Calculated properties

lanthanum aluminum germanide (space group I41md) was studied in r2SCAN meta-GGA, where its volume per atom equals 23.6 Å³ per atom. Experiment gives it a volume of 23.23 Å³/atom (diffraction).

Within SevenNet-0 (machine-learned potential), Cs2NaTlF6 (space group Fm-3m) is found to have a lowest optical-branch frequency at the BZ center (negative for an imaginary mode) of 64.35 1/cm.

Within HSE06 hybrid DFT, KGaH2 (space group Cmcm) is found to have a calculated minimum direct band gap of 1.927 eV.

antimony sulfide (space group P-3m1) was studied in PET-OMat-S+D3(BJ) (machine-learned potential), where its volume per atom equals 24.1 Å³ per atom. Experimentally, Sb2S3 (Pnma) has a volume of 24.25 Å³/atom (173 K, diffraction).

Within HSE06+D3, TeAsCl (space group P63mc) (+1.2% uniaxial strain along [1-100]) is found to have a calculated minimum direct band gap of 1.825 eV, an elastic strain energy of 0.769 meV atom⁻¹ and an applied uniaxial stress (σ > 0 for tension) of 0.824 GPa.

Within DFT (PBEsol), K2SnTeO6 (space group R3) (remark: doubtful) is found to have a hole effective mass (harmonic mean over directions) of 5.320 mₑ.

Within rVV10, VMo2S3Se3 (space group P3m1) (remark: doubtful) is found to have a net spin moment of 0.07 μB per atom.

Within mBEEF, CaCuGe (space group P-6m2) (remark: doubtful: it relaxed to a cell whose proportions differ from the given one's by over 8%) is found to have a near-Fermi-level density of states (DOS, window half-width ≈ 0.2 eV) of 0.397 states/eV per atom and a mean Fermi velocity ⟨vF⟩ of 6.956 10⁵ m/s.

Within HISS, K2GaH5 (space group P4/mmm) is found to have a Debye temperature from elastic constants of 358.0 K.

Na2LiAlI4 (space group I4/mmm) was studied in DFT (PBEsol), where its calculated VBM–CBM gap equals 0.81 eV.

Within DFT-LDA, LiNbPtZn (space group F-43m) is found to have a calculated VBM–CBM gap of 0.33 eV.

Within PBEsol+D3(BJ), BaSr2BPO3 (space group P63mc) (remark: doubtful: it includes the strain energy of another functional's geometry) is found to have a formation energy referenced to the P63/mmc phases of Sr3BPO3 and Ba3BPO3 of -5.668 meV atom⁻¹.

CuAl2Ga3O8 (space group R3m) was studied in MACE-MPA-0 (machine-learned potential), where its volume per atom equals 10.3 Å³ per atom.

Within r2SCAN meta-GGA, MgCd3SSe3 (space group R3m) (+2% equibiaxial strain in (0001), other strain components zero) is found to have a lowest optical-branch frequency at the BZ center (negative for an imaginary mode) of 31.39 1/cm.

CdZn3Se2Te2 (space group R3m) (+2.25% [11-20] uniaxial strain, lateral dimensions fixed) was studied in r2SCAN meta-GGA, where its elastic strain energy equals 3.470 meV atom⁻¹ and its applied uniaxial stress (σ > 0 for tension) equals 1.779 GPa.

InGa2Sn (space group Fm-3m) was studied in DFT-LDA, where its volume per atom equals 21.7 Å³ per atom.

lanthanum lutetium oxide (space group P-6m2) was studied in r2SCAN meta-GGA, where its εs equals 13.6. In the lab, LaLuO3 (perovskite, Pnma) shows a static permittivity of 22 (single crystal).

Ta2VCrCo2 (space group C2/m) was studied in DFT (PBEsol) (remark: without LO-TO splitting), where its highest Γ-point phonon frequency equals 348 1/cm.

Within MACE-MPA-0 (machine-learned potential), Na2GeTeO6 (space group R-3) (lattice fixed to that of Na2TiTeO6) (remark: without LO-TO splitting) is found to have a highest Γ-point phonon frequency of 674 1/cm.

Within r2SCAN meta-GGA, Cd2Hg2Se2STe (space group Pm) (remark: doubtful: the gap is so narrow that the bands may be crossed or inverted) is found to have a calculated VBM–CBM gap of 0.02 eV.

CsKSb2O4 (space group C2) was studied in r2SCAN+rVV10 (remark: doubtful: it includes the strain energy of another functional's geometry), where its formation energy equals -1.70 eV/atom.

Cd4Cl3FAt4 (space group I-42m) was studied in HSE06+D3, where its calculated VBM–CBM gap equals 1.20 eV.

HfZn2Si (space group P4/mmm) was studied in DFT-LDA, where its near-Fermi-level density of states (DOS, window half-width ≈ 0.2 eV) equals 0.323 states/eV per atom and its mean Fermi velocity ⟨vF⟩ equals 7.347 10⁵ m/s.

orthorhombic SZO (space group Pnma) ((001) plane strained biaxially by -1%) was studied in r2SCAN meta-GGA (remark: without LO-TO splitting), where its highest Γ-point phonon frequency equals 800 1/cm.